V-Cr-Mn compound VCrMn in P4mm | r²SCAN | cell volume per atom 13.2 Å³/atom
Ag-Zn-Al compound Ag2Zn4Al3 in P3m1 | r²SCAN | cell volume per atom 15.8 Å³/atom
Pt-Cu-Au compound PtCuAu2 in R3m | r²SCAN | cell volume per atom 15.6 Å³/atom
cesium rubidium zirconium oxide (CsRbZrO3) in C2/c | r²SCAN | cell volume per atom 21.5 Å³/atom
Pd3Bi2Se2 in C2/m | r²SCAN | cell volume per atom 22.3 Å³/atom
BaYBi in I4/mmm | r2SCAN+rVV10 | cell volume per atom 37.3 Å³/atom
Sc-Mg-Zn compound Sc5MgZn3 in P63/mcm | r²SCAN | cell volume per atom 20.1 Å³/atom
yttrium nickel rhodium silicide (YNiRhSi2) in I-4m2 | r²SCAN | cell volume per atom 15.6 Å³/atom
zinc thallium antimonide (ZnTlSb) in Pnma | r2SCAN+rVV10 | cell volume per atom 25.3 Å³/atom
titanium iron boride (Ti3Fe5B2) in P4/mbm | r²SCAN | cell volume per atom 10.9 Å³/atom
vanadium gallium nitride (V3GaN) in Pm-3m | r²SCAN | cell volume per atom 12.4 Å³/atom
Sr-Pd-Ag compound Sr6Pd3Ag in P21/m | r²SCAN | cell volume per atom 34.6 Å³/atom
rubidium cerium neptunium telluride (Rb4Ce3NpTe8) in R-3m | r2SCAN+rVV10 | cell volume per atom 39.5 Å³/atom
Zr-Au compound Zr2Au in I4/mmm | r²SCAN | cell volume per atom 21.1 Å³/atom [measured: volume = 20.52 Å³/atom (diffraction)]
radium nickel rhenium oxide (Ra4NiRe2O12) in R-3m | r2SCAN+U | cell volume per atom 14.5 Å³/atom
Ti8Sb in I4/mmm | r²SCAN | cell volume per atom 17.6 Å³/atom
barium lanthanum bismuth oxide (Ba2LaBiO6) in R-3 | r²SCAN | cell volume per atom 17.1 Å³/atom
La-Pd-Ag compound La8PdAg2 in C2/m | r²SCAN | cell volume per atom 31.2 Å³/atom
NaGdF4 (sodium gadolinium fluoride) in I41/amd | r²SCAN | cell volume per atom 13.6 Å³/atom
Cu-Au compound CuAu in Pmma | r²SCAN | cell volume per atom 14.5 Å³/atom [measured: CuAu (P4/mmm): volume = 14.39 Å³/atom (diffraction)]
NiRuGaAl in Pmmm | r²SCAN | cell volume per atom 12.6 Å³/atom
Ti-Au-Al compound TiAu6Al in C2/m | r²SCAN | cell volume per atom 16.8 Å³/atom
Pt-Zn-Ga compound PtZn8Ga2 in C2/m | r²SCAN | cell volume per atom 15.8 Å³/atom
strontium palladium antimonide (Sr3Pd4Sb4) in Immm | r2SCAN+rVV10 | cell volume per atom 25.2 Å³/atom